First-principles data

rev-vdW-DF2 gives Ge2BiGaTe5 in R3m (at 3 GPa) an average DOS within approximately ±0.2 eV of the Fermi level of 0.310 states/eV per atom.
PBEsol predicts that Zn2SiO4 in Fd-3m (on the lattice of Ni2SiO4) has an average electron effective mass of 0.32 m₀.
PBEsol gives NbTi2ZrHfN5 in Imm2 (uniaxial [010] strain of +2%) a volume per atom of 11 Å3/atom.
HSE06@PBE predicts that h-BN in P63/mmc (-2% biaxial strain in the (0001) plane) has a calculated energy band gap of 5.0 eV. Experiment gives unstrained BN (hexagonal, P63/mmc) a band gap of 6.4 eV (approximate).
PBE gives ordered W0.75Mo0.25S2 in Imm2 (under biaxial strain of -2% in the (010) plane) (remark: doubtful) an average electron effective mass of 0.49 m₀.
r2SCAN predicts that NiPt3Ge2Si2 in Pm (uniaxial [001] strain of -1.2%) has a volume per atom of 15 Å3/atom.
WC predicts that antifluorite SnMg2 in Fm-3m (at the lattice parameters of Mg2Pb) has a speed of sound (longitudinal, polycrystalline) of 4.569 km/s, a polycrystalline transverse sound velocity of 2.753 km/s and a θ_D from the mean sound velocity of 304.0 K. Experimentally, unstrained SnMg2 (Fm-3m) has a Debye temperature of 340 K (from elastic constants, from measured elastic constants).
GFN1-xTB (tight binding) gives ordered Sn0.1Ge0.9 in Imm2 a lowest ω_opt(Γ) (< 0 if imaginary) of 44.21 cm⁻¹.
PBEsol gives Cu3Co3Sb2 in P4mm a maximum local spin moment of 1.013 Bohr magnetons.
LDA gives Ge2CO2 in I-4m2 a volume per atom of 11 Å3/atom.
SCAN gives CsCl-type AuTi a net magnetic moment μ of 0.5 μ_B/atom.
revPBE predicts that ordered In0.5Ga0.5As in Aem2 (uniaxial [001] strain of -1%) has a volume per atom of 28 Å3/atom.
PBE+SOC gives a free-standing 2D crystal of ZnGeCl6 an electron affinity of 4.8 eV.
PBE+D3(BJ) predicts that MgCaCl4 in C2/m (uniaxial [010] strain of +2%) (remark: without LO-TO splitting) has a highest Γ-point phonon frequency of 314 cm⁻¹.
CHGNet 0.3.0 (machine-learned potential) gives SnGeO4 in Cmmm (+1.5% biaxial strain in the (010) plane) a lowest ω_opt(Γ) (< 0 if imaginary) of 110.1 cm⁻¹.
PBE+D3(BJ) predicts that Mo2SeTe3 in P3m1 has a heat of formation of -0.4 eV per atom.
PBE predicts that Ga5In5CoLa2 in I-4m2 has a volume per atom of 24 Å3/atom.
PET-OMAD-S (machine-learned potential) predicts that SnAlCu6 in Pmm2 has a heat of formation of -0.1 eV per atom.
PBE gives TaGe in P63/mmc a volume per atom of 22 Å3/atom.
RPBE gives AlCu2Co in P3m1 (at 10 GPa) a net magnetic moment μ of 0.2 μ_B/atom.
PBEsol predicts that Ni6Y3Si2 in Im-3m (uniaxial [111] strain of +1.2%) (remark: doubtful: the average over energy may be far from the value at the Fermi level itself, and can even change the other way) has an average DOS within approximately ±0.4 eV of the Fermi level of 0.783 states/eV per atom.
PBE+U gives Ga4CuGd in Cmcm a volume per atom of 18 Å3/atom.
HSE06@PBE gives ZrZnI6 in R3 (strained +1.5% in shear between [11-20] and [1-100]) a calculated minimum direct energy gap of 2.538 eV.
SevenNet-l3i5 (machine-learned potential) gives MoTiN2 in R-3m a bulk modulus B of 350 GPa.